Simulation summary

1. zinc-blende AlP [F4̄3m]: r2SCAN lattice constant a 5.476 Å [measured: a = 5.451 Å (cubic)]
2. Sr₂(VO)₃(SeO₃)₅ [Pnma]: PBEsol lattice constant a 16.568 Å, lattice constant b 10.626 Å, lattice constant c 9.040 Å [measured: a = 16.921, b = 10.644, c = 9.059 Å (293 K, diffraction, on the paper's own axes)]
3. scheelite-type CaMoO4 [I41/a]: HSE06 lattice constant a 5.240 Å, lattice constant c 11.464 Å [measured: a = 5.226, c = 11.43 Å (scheelite, 298 K, X-ray diffraction)]
4. D024 HfPd₃ [P6₃/mmc]: B3LYP lattice constant a 5.704 Å, lattice constant c 9.373 Å [measured: a = 5.595, c = 9.192 Å (DO24)]
5. spinel CdCr₂Se₄: PBE+D3 (remark: D3 may have made this false) lattice constant a 10.699 Å [measured: a = 10.75 Å (spinel, 298 K)]
6. zircon-type CeVO₄: rev-vdW-DF2 lattice constant a 7.317 Å, lattice constant c 6.458 Å [measured: a = 7.383, c = 6.485 Å (zircon)]
7. perite PbBiO₂Cl: BEEF-vdW lattice constant a 5.753 Å, lattice constant b 12.824 Å, lattice constant c 5.690 Å [measured: a = 5.627, b = 12.425, c = 5.575 Å (diffraction, on the paper's own axes)]
8. Li₂In₂GeSe₆ [Cc]: PBEsol lattice constant a 12.669 Å, lattice constant b 7.463 Å, lattice constant c 12.626 Å, cell angle β 110.30 degrees [measured: a = 12.723, b = 7.453, c = 12.67 Å (single crystal, 296 K, single-crystal diffraction, on the paper's own axes)]
9. Ti₂AlC MAX phase: r²SCANh lattice constant a 3.048 Å, lattice constant c 13.683 Å [measured: a = 3.06, c = 13.62 Å (H phase, Cr2AlC type)]
10. C15 YbAl₂: revPBE lattice constant a 7.942 Å [measured: a = 7.88 Å (MgCu2 type (C15))]
11. cubic EuTiO₃: BEEF-vdW lattice constant a 3.943 Å [measured: a = 3.905 Å (cubic perovskite)]
12. defect chalcopyrite HgIn₂Te₄: rVV10 lattice constant a 6.371 Å, lattice constant c 12.689 Å [measured: a = 6.186, c = 12.37 Å (defect chalcopyrite, 298 K, structure assignment marked uncertain)]
13. Rb2Cu2TiS4 [P42/mcm]: BLYP lattice constant a 5.778 Å, lattice constant c 13.745 Å [measured: a = 5.605, c = 13.154 Å (153 K, X-ray diffraction)]
14. D022 TiAl₃ [I4/mmm]: optB86b-vdW lattice constant a 3.831 Å, lattice constant c 8.595 Å [measured: a = 3.85 Å (tI8)]
15. wurtzite ZnO [P63mc]: r²SCAN0 lattice constant a 3.224 Å, lattice constant c 5.174 Å [measured: a = 3.25, c = 5.206 Å]
16. NaB₃O₅ [P2₁/c]: AM05 lattice constant a 9.207 Å, lattice constant b 11.081 Å, lattice constant c 12.187 Å, cell angle β 91.10 degrees
17. EuMnO3 [Pnma]: PBE+D3 lattice constant a 5.415 Å, lattice constant b 7.627 Å, lattice constant c 5.394 Å [measured: a = 5.866, b = 7.448, c = 5.34 Å (diffraction, on the paper's own axes)]
18. cubic Si₃N₄: SCAN lattice constant a 7.721 Å [measured: a = 7.8 Å (γ, powder, X-ray diffraction)]
19. V₂C [Pbcn]: PBE lattice constant a 4.547 Å, lattice constant b 5.730 Å, lattice constant c 5.029 Å [measured: a = 4.57, b = 5.742, c = 5.026 Å (diffraction, on the paper's own axes)]
20. TbB₄ [P4/mbm]: r²SCANh lattice constant a 7.101 Å, lattice constant c 4.022 Å [measured: a = 7.119, c = 4.029 Å (tetragonal)]
21. Bi₂ZnB₂O₇ [Pba2]: r²SCAN+rVV10 lattice constant a 10.784 Å, lattice constant b 10.934 Å, lattice constant c 4.890 Å [measured: a = 10.823, b = 11.016, c = 4.884 Å (293 K, diffraction, on the paper's own axes)]
22. β-K3AlF6 [I4/m]: r2SCAN lattice constant a 13.263 Å, lattice constant c 8.573 Å
23. vacancy-ordered double perovskite Cs₂SnBr₆: rVV10 lattice constant a 10.825 Å [measured: a = 10.8 Å]
24. L12 ZrRh₃: optB88-vdW lattice constant a 3.954 Å [measured: a = 3.926 Å (Cu3Au type)]